## monoclinic HfSn₃S₅Se₃ [Pm, monoclinic]
r2SCANh results
remark: doubtful: the step to a band edge, which was taken from another method's bands, may not hold here
theoretical smallest direct gap: 1.042 eV

## trigonal HfTiS₄ [P3̄m1, trigonal], -1.2% uniaxial strain parallel to [0001]
PBE+D3(BJ) results
remark: doubtful: the gap is so narrow that the bands may be crossed or inverted
theoretical smallest direct gap: 0.280 eV

## Al3GaO6 [R3], at 8 GPa
GW (G₀W₀@PBE) results
theoretical smallest direct gap: 7.835 eV
measured: Al3GaO6 (alloy, R-3c): band gap = 7.88 eV (film, XPS energy-loss onset)

## Zn2SeTe [R3m], +0.5% biaxial strain in the (0001) plane
DFT (LDA) results
theoretical smallest direct gap: 0.543 eV
measured: unstrained ZnSe0.5Te0.5 (alloy, F-43m): band gap = 2.3 eV

## cubic SrCa₃F₈ [Pm3̄m, cubic]
GW (G₀W₀@PBE) results
theoretical smallest direct gap: 10.48 eV

## cubic GeSiO₄ [F4̄3m, cubic], 1.5 GPa
DFT-PBEsol results
remark: doubtful
theoretical smallest direct gap: 4.454 eV

## Zn3Hg3S3TeSe2 [P31m], on the lattice of Cd3Hg3S3TeSe2
hybrid DFT (HSE06) results
theoretical smallest direct gap: 0.842 eV

## molybdenum diselenide, sheet, biaxially strained in plane by +2%
GFN1-xTB (tight binding) results
theoretical smallest direct gap: 1.103 eV